1. Cu1 Mg2 O4 Zn1 (Amm2): MACE-MPA-0 (machine-learned potential) isotropic shear modulus μ (Hill approximation) 27.26 GPa, Hill-averaged Young's modulus 75.38 GPa, Poisson's ratio νH in the Hill approximation 0.382, polycrystalline longitudinal sound velocity 6.032 km s⁻¹, transverse elastic wave velocity in the polycrystal 2.632 km s⁻¹, Debye temperature ΘD from the average sound velocity 378.9 K
2. Co1 Ni1 Si4 (P4/mmm), uniaxial strain ∥ [100]: -1.6%: GFN1-xTB (tight binding) mean atomic volume 14.1 Å³/atom
3. Cl2 Co1 F2 Ni1 (Cmmm): DFT-PBE highest spin magnetic moment among all atomic sites 2.489 Bohr magnetons
4. KInOS (Pmm2): DFT-PBE enthalpy of formation -1.11 eV per atom
5. Al3 Cu1 Ni1 Pt1 (P4mm): DFT-PBEsol cell parameter a 2.986 Å, c lattice constant 8.752 Å, D_calc 8.478 g/cc, average nearest-neighbor distance 2.545 Å
6. Fe2BiAsO6 (R3), spins alternating (10-11) planes: PBE+U highest spin magnetic moment among all atomic sites 4.077 Bohr magnetons
7. B1 C1 Os1 (P-6m2): DFT-PBE density of states N(E) averaged over approximately EF ± 0.2 eV 0.649 states/eV per atom, average electron speed at the Fermi level 5.393 10⁵ m/s
8. Co1 Pd1 (R-3m): DFT-PBEsol (remark: not the ground state) density of states N(E) averaged over approximately EF ± 0.4 eV 1.558 states/eV per atom, highest spin magnetic moment among all atomic sites 1.833 Bohr magnetons; vs lab value: Co1 Pd1 (alloy, Fm-3m): ordered moment 2 μB (for Co, neutron diffuse scattering)
9. Bi1 I6 Sb1 (R3): vdW-DF-cx (remark: doubtful) electron effective mass 0.52 m₀
10. Pd1 Pt1 Si2 (Pmn21), uniaxial strain ∥ [100]: +2.4%: DFT-PBEsol distance from Pd to its farthest first-shell neighbor 2.898 Å, mean transverse strain ε_trans -0.907 %
11. O2 Ti1 (P42/mnm), with the lattice vectors of GeO2: DFT-PBEsol total (electronic + ionic) dielectric constant 83.7; vs lab value: unstrained O2 Ti1 (rutile, P42/mnm): static permittivity 114 (powder state)
12. C4 Fe3 Ru1 (R3): DFT-PBEsol mean atomic volume 8.7 Å³/atom